Simulation summary

PET-MAD-S 1.6 (machine-learned potential) run on BaGa2H2 (P-3m1, #164) finished: V/N = 18 Å³/atom; vs experiment: volume = 17.40 Å³/atom (diffraction)